[r²SCAN] scandium oxide Sc2O (P-3m1): e-ph resistivity at 300 K (I ∥ ab) = 57.27 μΩ-cm, ρph(300 K) along c = 51.35 μΩ-cm, dimensionless electron–phonon coupling λel-ph = 0.606, conduction-electron mean free path at 300 K = 2.354 nm
[r²SCAN] hafnium indium carbide MAX phase (P6_3/mmc): e-ph resistivity at 300 K (I ∥ ab) = 9.130 μΩ-cm, ρph(300 K) along c = 45.06 μΩ-cm, dimensionless electron–phonon coupling λel-ph = 0.173, conduction-electron mean free path at 300 K = 16.34 nm; vs experimental value: resistivity 20 μΩ cm (polycrystal, 295 K), resistivity 55 μΩ cm (211 MAX phase, 300 K)
[PBEsol] hafnium silicide Hf3Si (I4/mmm): e-ph resistivity at 300 K (I ∥ ab) = 40.68 μΩ-cm, ρph(300 K) along c = 60.13 μΩ-cm, dimensionless electron–phonon coupling λel-ph = 0.653, conduction-electron mean free path at 300 K = 3.051 nm
[PBEsol] indium aluminum phosphide In2AlP3 (P-3m1), under biaxial strain of -3% in the (0001) plane, other dimensions fixed: e-ph resistivity at 300 K (I ∥ ab) = 30.99 μΩ-cm, ρph(300 K) along c = 31.97 μΩ-cm, dimensionless electron–phonon coupling λel-ph = 0.802, conduction-electron mean free path at 300 K = 4.063 nm
[PBEsol] intermetallic TiMoRu3Ir3 (P4mm), keeping the TiMoRu3Ni3 lattice: e-ph resistivity at 300 K (I ∥ ab) = 9.348 μΩ-cm, ρph(300 K) along c = 15.77 μΩ-cm, dimensionless electron–phonon coupling λel-ph = 0.434, conduction-electron mean free path at 300 K = 8.341 nm
[PBEsol] scandium aluminum silicide ScAlSi (I4_1md) (remark: doubtful): e-ph resistivity at 300 K (I ∥ ab) = 39.16 μΩ-cm, ρph(300 K) along c = 37.57 μΩ-cm, dimensionless electron–phonon coupling λel-ph = 0.160, conduction-electron mean free path at 300 K = 13.63 nm
[r²SCAN] intermetallic TiWCu (P4/nmm): e-ph resistivity at 300 K (I ∥ ab) = 11.70 μΩ-cm, ρph(300 K) along c = 23.39 μΩ-cm, dimensionless electron–phonon coupling λel-ph = 0.267, conduction-electron mean free path at 300 K = 9.536 nm
[r²SCAN] Ti3Mo2Ni (P4/mmm): e-ph resistivity at 300 K (I ∥ ab) = 29.95 μΩ-cm, ρph(300 K) along c = 59.33 μΩ-cm, dimensionless electron–phonon coupling λel-ph = 0.887, conduction-electron mean free path at 300 K = 2.384 nm
[PBEsol] intermetallic YTiRuAg (P4mm), keeping the YScRuAg lattice: e-ph resistivity at 300 K (I ∥ ab) = 42.80 μΩ-cm, ρph(300 K) along c = 44.41 μΩ-cm, dimensionless electron–phonon coupling λel-ph = 0.500, conduction-electron mean free path at 300 K = 3.288 nm
[PBEsol] intermetallic NbRh4Al5 (P4/mmm), keeping the NbNi4Al5 lattice: e-ph resistivity at 300 K (I ∥ ab) = 8.291 μΩ-cm, ρph(300 K) along c = 10.69 μΩ-cm, dimensionless electron–phonon coupling λel-ph = 0.176, conduction-electron mean free path at 300 K = 24.32 nm
[r²SCAN] Ru2AgNi (P4mm): e-ph resistivity at 300 K (I ∥ ab) = 14.10 μΩ-cm, ρph(300 K) along c = 24.23 μΩ-cm, dimensionless electron–phonon coupling λel-ph = 0.531, conduction-electron mean free path at 300 K = 5.434 nm
[r²SCAN] intermetallic LiAgCu (P3m1): e-ph resistivity at 300 K (I ∥ ab) = 5.668 μΩ-cm, ρph(300 K) along c = 15.47 μΩ-cm, dimensionless electron–phonon coupling λel-ph = 0.378, conduction-electron mean free path at 300 K = 12.64 nm
[r²SCAN] TiV2Si2 (P4/mbm): e-ph resistivity at 300 K (I ∥ ab) = 55.18 μΩ-cm, ρph(300 K) along c = 31.56 μΩ-cm, dimensionless electron–phonon coupling λel-ph = 0.235, conduction-electron mean free path at 300 K = 7.278 nm
[r²SCAN] hafnium vanadium indium carbide HfVInC (P-3m1), keeping the TiVInC lattice: e-ph resistivity at 300 K (I ∥ ab) = 43.06 μΩ-cm, ρph(300 K) along c = 125.1 μΩ-cm, dimensionless electron–phonon coupling λel-ph = 0.586, conduction-electron mean free path at 300 K = 4.800 nm
[r²SCAN] TiHfZr2 (P4/mmm): e-ph resistivity at 300 K (I ∥ ab) = 41.78 μΩ-cm, ρph(300 K) along c = 43.62 μΩ-cm, dimensionless electron–phonon coupling λel-ph = 1.279, conduction-electron mean free path at 300 K = 1.753 nm
[r²SCAN] Sc6AlSn (P4/mmm): e-ph resistivity at 300 K (I ∥ ab) = 94.83 μΩ-cm, ρph(300 K) along c = 107.6 μΩ-cm, dimensionless electron–phonon coupling λel-ph = 0.877, conduction-electron mean free path at 300 K = 1.531 nm
[r²SCAN] Pd2Au (I4/mmm): e-ph resistivity at 300 K (I ∥ ab) = 7.842 μΩ-cm, ρph(300 K) along c = 8.468 μΩ-cm, dimensionless electron–phonon coupling λel-ph = 0.248, conduction-electron mean free path at 300 K = 15.07 nm
[r²SCAN] hafnium zirconium vanadium nitride HfZrVN3 (P6_3mc): e-ph resistivity at 300 K (I ∥ ab) = 54.69 μΩ-cm, ρph(300 K) along c = 54.62 μΩ-cm, dimensionless electron–phonon coupling λel-ph = 0.342, conduction-electron mean free path at 300 K = 6.926 nm
[r²SCAN] intermetallic VW4 (R-3m): e-ph resistivity at 300 K (I ∥ ab) = 4.348 μΩ-cm, ρph(300 K) along c = 4.746 μΩ-cm, dimensionless electron–phonon coupling λel-ph = 0.183, conduction-electron mean free path at 300 K = 23.34 nm
[r²SCAN] ZrTiNSe (R3m), keeping the ZrTiCSe lattice: e-ph resistivity at 300 K (I ∥ ab) = 43.22 μΩ-cm, ρph(300 K) along c = 52.67 μΩ-cm, dimensionless electron–phonon coupling λel-ph = 0.747, conduction-electron mean free path at 300 K = 2.918 nm
[r²SCAN] Ca2Sb (P4/nmm) (remark: doubtful): e-ph resistivity at 300 K (I ∥ ab) = 111.9 μΩ-cm, ρph(300 K) along c = 399.7 μΩ-cm, dimensionless electron–phonon coupling λel-ph = 0.487, conduction-electron mean free path at 300 K = 2.602 nm
[r²SCAN] SrRhAl6 (P4/mmm): e-ph resistivity at 300 K (I ∥ ab) = 11.65 μΩ-cm, ρph(300 K) along c = 24.59 μΩ-cm, dimensionless electron–phonon coupling λel-ph = 0.335, conduction-electron mean free path at 300 K = 11.19 nm
[r²SCAN] yttrium tin nitride Y4Sn2N (I4/mmm): e-ph resistivity at 300 K (I ∥ ab) = 144.7 μΩ-cm, ρph(300 K) along c = 139.9 μΩ-cm, dimensionless electron–phonon coupling λel-ph = 0.671, conduction-electron mean free path at 300 K = 2.022 nm
[r²SCAN] intermetallic BaCaMg2In2 (P-3m1): e-ph resistivity at 300 K (I ∥ ab) = 36.10 μΩ-cm, ρph(300 K) along c = 52.13 μΩ-cm, dimensionless electron–phonon coupling λel-ph = 0.325, conduction-electron mean free path at 300 K = 7.308 nm